DFT results

## tetragonal Ba₂BrGaO₃ (P4/nmm, #129), pressure: 9 GPa
vdW-DF-C09 results
calculated bandgap energy: 2.07 eV

## rhombohedral GaInSe₆Zn₃ (R3, #146)
PBEsol results
reciprocal of the direction-averaged inverse hole effective mass: 0.310 m0

## tetragonal AgCu₅Se (P4/mmm, #123)
r2SCAN results
DOS within ~0.2 eV of EF: 0.355 states/eV per atom

## orthorhombic AlNZr₃ (Cmcm, #63), +1% strain applied along the [010] axis
PBEsol results
DOS within ~0.2 eV of EF: 0.632 states/eV per atom
E_strain: 0.838 meV/atom
uniaxial stress (tension positive): 1.574 GPa

## B2 BrCs, biaxially strained by -0.8% in the (110) plane
HSE06 results
cell volume per atom: 41.0 Å³ per atom

## rhombohedral Al₃AsB₄N₆ (R3m, #160)
PET-MAD-S 1.6 (machine-learned potential) results
remark: without LO-TO splitting
highest optical phonon frequency at Γ: 1230 cm⁻¹

## tetragonal P₂ScZr (P4/mmm, #123)
PET-OMAD-S (machine-learned potential) results
incompressibility: 121 GPa

## Pb2GeCdTe4 (Cmmm)
r2SCAN results
cell volume per atom: 31.4 Å³ per atom

## orthorhombic Ni₂W (Cmcm, #63), biaxially strained by -1% in the (001) plane
r2SCAN results
cell volume per atom: 12.0 Å³ per atom

## tetragonal F₄La₂SrTe₂ (I4/mmm, #139)
HSE06 results
calculated minimum vertical band gap: 1.254 eV

## tetragonal MnRbSb (P4/nmm, #129), in the unit cell of RbMnBi
LDA results
DOS within ~0.2 eV of EF: 0.686 states/eV per atom
spin polarization near the Fermi level: -31.16 %
max. atomic spin moment ms: 4.349 Bohr magnetons
expt.: unstrained MnRbSb (P4/nmm): ordered moment 4.22 μB (powder, for Mn, 9.9 K, neutron diffraction)

## Li2ZnSnS4 (Pc)
r²SCAN+rVV10 results
cell volume per atom: 21.1 Å³ per atom